Calculated properties

Task: estimate the r²SCAN+D4 result for C4H4Br2 (P-1) (on the lattice of C4H4I2).
Answer: calculated smallest valence-to-conduction band gap at the same k-point 3.403 eV

Q: What does HSE06+D3(BJ) give for octafluoronaphthalene (C10F8)?
A: The calculated smallest valence-to-conduction band gap at the same k-point is 4.015 eV.

Task: estimate the GW (G0W0 from r²SCAN) result for zinc aluminate spinel (Fd-3m) (+1.5% shear strain between [001] and [110]).
Answer: calculated smallest valence-to-conduction band gap at the same k-point 6.828 eV

Q: What does evGW0@r²SCAN give for MoCl6 (P-31m) (at 1 GPa)?
A: The calculated smallest valence-to-conduction band gap at the same k-point is 2.636 eV.

Task: estimate the DFT (r2SCAN) result for ZnB2SiO6 (R-3) (on the lattice of NiB2SiO6).
Answer: calculated smallest valence-to-conduction band gap at the same k-point 6.397 eV

Q: What does WC give for RbCdBiBr6 (P312) (on the lattice of CsCdBiBr6) (remark: doubtful: it relaxed to a cell whose proportions differ from the given one's by over 8%)?
A: The calculated smallest valence-to-conduction band gap at the same k-point is 3.327 eV.

Q: What does evGW@r²SCAN give for CdPb4S5 (I4/mmm) (+2% uniaxial strain along [100], other dimensions held)?
A: The calculated smallest valence-to-conduction band gap at the same k-point is 1.379 eV.

Q: What does r²SCAN+D3(BJ) give for CH7Ga3O (P-1)?
A: The calculated smallest valence-to-conduction band gap at the same k-point is 3.022 eV.

Task: estimate the hybrid DFT (HSE06) result for ZnN6 (C2) (+2.4% biaxial strain in the (010) plane, other dimensions held).
Answer: calculated smallest valence-to-conduction band gap at the same k-point 5.219 eV, directionally averaged hole effective mass (harmonic mean) 2.120 mₑ, strain energy 0.940 meV atom⁻¹ and mean in-plane stress (negative in compression) 0.787 GPa

Task: estimate the DFT (PBEsol) result for Mg2SnZn2Te5 (I-4m2).
Answer: calculated smallest valence-to-conduction band gap at the same k-point 1.197 eV

Q: What does hybrid DFT (HSE06) give for scheelite zirconium germanate (+6.75% shear strain between [100] and [001])?
A: The calculated smallest valence-to-conduction band gap at the same k-point is 5.887 eV, the strain energy is 12.08 meV atom⁻¹ and the shear stress σ_s is 5.440 GPa.

Q: What does DD-RSH-CAM give for r-boron nitride (+1.5% shear strain between [1-100] and [11-20])?
A: The calculated smallest valence-to-conduction band gap at the same k-point is 7.502 eV.
In the lab, BN (hexagonal (layered), P63/mmc) shows a smallest direct gap of 6.42 eV (film, 300 K, photocurrent excitation spectroscopy).

Q: What does hybrid DFT (HSE06) give for chalcopyrite CdGeAs2 (I-42d)?
A: The calculated smallest valence-to-conduction band gap at the same k-point is 0.518 eV.
As measured, it has a band gap of 0.53 eV.

Task: estimate the GW (G0W0 from HSE06) result for SrCu2SiS4 (I-42m).
Answer: calculated smallest valence-to-conduction band gap at the same k-point 2.726 eV and median optical transition energy E_med 7.420 eV
Experiment gives SrCu2SiS4 (P31) a smallest direct gap of 3.4 eV (powder, diffuse reflectance).

Q: What does HSE06+D3(BJ) give for C8H4As2 (P21/c) (at 3 GPa) (remark: doubtful)?
A: The calculated smallest valence-to-conduction band gap at the same k-point is 1.274 eV.

Q: What does BLYP give for β-lithium nitride (+4.5% shear strain between [11-20] and [1-100])?
A: The calculated smallest valence-to-conduction band gap at the same k-point is 2.478 eV.